DFT results

Mo<sub>6</sub>AgNi (Pm-3, cubic) by DFT-PBEsol (remark: without LO-TO splitting) → top optical phonon 266 cm⁻¹
Sb<sub>4</sub>Se<sub>4</sub>BrCl<sub>3</sub> (P3m1, trigonal), -3.6% strain applied along the [1-100] axis by rVV10 (remark: without LO-TO splitting) → top optical phonon 212 cm⁻¹
ScAl2CNO (R-3m) by DFT-r2SCAN (remark: without LO-TO splitting) → top optical phonon 772 cm⁻¹
Hf<sub>2</sub>TiS<sub>3</sub>Se<sub>3</sub> (R3, rhombohedral) by r2SCAN+rVV10 (remark: without LO-TO splitting) → top optical phonon 321 cm⁻¹
Y<sub>2</sub>AsTe (R-3m, rhombohedral) by DFT-r2SCAN (remark: without LO-TO splitting) → top optical phonon 209 cm⁻¹
MoW<sub>2</sub>N<sub>3</sub> (Cm, monoclinic) by PET-MAD-S 1.6 (machine-learned potential) (remark: without LO-TO splitting) → top optical phonon 524 cm⁻¹
NaInSnF<sub>6</sub> (P312, trigonal), +0.5% (0001) biaxial strain by DFT-PBEsol (remark: without LO-TO splitting) → top optical phonon 518 cm⁻¹
Cs<sub>2</sub>MgH<sub>4</sub> (I4/mmm, tetragonal) by DFT-PBEsol (remark: without LO-TO splitting) → top optical phonon 1031 cm⁻¹
Zn3BiI3 (Pm), on the lattice of Zn3SbI3 by DFT-r2SCAN (remark: without LO-TO splitting) → top optical phonon 221 cm⁻¹
Sr<sub>2</sub>TeI<sub>2</sub> (P-3m1, trigonal), +2% (0001) biaxial strain by PET-MAD-S 1.6+D3(BJ) (machine-learned potential) (remark: without LO-TO splitting) → top optical phonon 150 cm⁻¹
CuAu-ordered GaAlN<sub>2</sub> (P-4m2, tetragonal) by DFT-r2SCAN (remark: without LO-TO splitting) → top optical phonon 709 cm⁻¹
Ca<sub>2</sub>Mg<sub>3</sub>Pd<sub>2</sub> (C2/m, monoclinic), +2% (001) biaxial strain by PET-OMat-S (machine-learned potential) (remark: without LO-TO splitting) → top optical phonon 271 cm⁻¹
Hf2S (P63/mmc), -2.4% biaxial strain in the (10-10) plane by MACE-MPA-0 (machine-learned potential) (remark: without LO-TO splitting) → top optical phonon 296 cm⁻¹
YCo<sub>3</sub>B<sub>2</sub> (P6/mmm, hexagonal) by DFT-r2SCAN (remark: without LO-TO splitting) → top optical phonon 601 cm⁻¹
ZrTiAu<sub>8</sub> (P4/m, tetragonal) by DFT-HSE06 (remark: without LO-TO splitting) → top optical phonon 207 cm⁻¹
Cd4SSeTe2 (No. 25) by DFT-PBEsol (remark: without LO-TO splitting) → top optical phonon 195 cm⁻¹
Sb<sub>2</sub>AsP<sub>9</sub> (P1, triclinic) by rVV10 (remark: without LO-TO splitting) → top optical phonon 396 cm⁻¹
rock-salt YN (Fm-3m, cubic) by HISS (remark: without LO-TO splitting) → top optical phonon 243 cm⁻¹
Ba<sub>3</sub>As<sub>2</sub>O<sub>8</sub> (R-3m, rhombohedral) by DFT-r2SCAN (remark: without LO-TO splitting) → top optical phonon 837 cm⁻¹
Cd<sub>2</sub>GeTe<sub>4</sub> (I-4, tetragonal), in the Hg<sub>2</sub>GeTe<sub>4</sub> lattice by HSEsol (remark: without LO-TO splitting) → top optical phonon 248 cm⁻¹
YP<sub>5</sub> (P2<sub>1</sub>/m, monoclinic) by DFT-HSE06 (remark: without LO-TO splitting) → top optical phonon 522 cm⁻¹
delta-Ga<sub>2</sub>O<sub>3</sub>, P = 1.5 GPa by DFT-r2SCAN (remark: without LO-TO splitting) → top optical phonon 731 cm⁻¹ [expt.: Ga2O3 (beta (monoclinic), C2/m) at ambient pressure: highest zone-centre phonon 766.2 cm⁻¹ (single crystal, Raman spectroscopy)]
CN (Pnnm, orthorhombic) by r2SCAN+D3(BJ) (remark: without LO-TO splitting) → top optical phonon 1358 cm⁻¹ [expt.: CN (Pbca): highest zone-centre phonon 2340 cm⁻¹ (20 K, Raman spectroscopy)]
Ba<sub>2</sub>O<sub>5</sub>I (C2, monoclinic), in the Sr<sub>2</sub>O<sub>5</sub>I lattice by DFT-r2SCAN (remark: without LO-TO splitting) → top optical phonon 713 cm⁻¹
Zn<sub>2</sub>As<sub>3</sub>Br (C2/c, monoclinic) by DFT (LDA) (remark: without LO-TO splitting) → top optical phonon 291 cm⁻¹
TiCu<sub>3</sub>S<sub>4</sub> (I-42m, tetragonal) by PET-MAD-S 1.6 (machine-learned potential) (remark: without LO-TO splitting) → top optical phonon 387 cm⁻¹
GeSi<sub>4</sub>C<sub>5</sub> (I-4m2, tetragonal) by PET-MAD-S 1.6+D3(BJ) (machine-learned potential) (remark: without LO-TO splitting) → top optical phonon 912 cm⁻¹
LuGaF<sub>6</sub> (R-3, rhombohedral) by r2SCAN+D3(BJ)-ATM (remark: without LO-TO splitting) → top optical phonon 629 cm⁻¹
ZnSiO3 (Amm2) by rigid-ion Morse (force field) (remark: without LO-TO splitting) → top optical phonon 961 cm⁻¹
dehydroxylated pyrophyllite (Al2Si4O11) (P-1), +0.75% biaxial strain in the (001) plane by r2SCAN+D3(BJ) (remark: without LO-TO splitting) → top optical phonon 1131 cm⁻¹
NaBaBO<sub>3</sub> (C2/m, monoclinic) by DFT-PBEsol (remark: without LO-TO splitting) → top optical phonon 1220 cm⁻¹
MoP (P-6m2), -1% biaxial strain in the (11-20) plane by PET-OMat-S (machine-learned potential) (remark: without LO-TO splitting) → top optical phonon 412 cm⁻¹ [expt.: unstrained MoP (P-6m2): highest zone-centre phonon 409 cm⁻¹ (single crystal, Raman at room temperature)]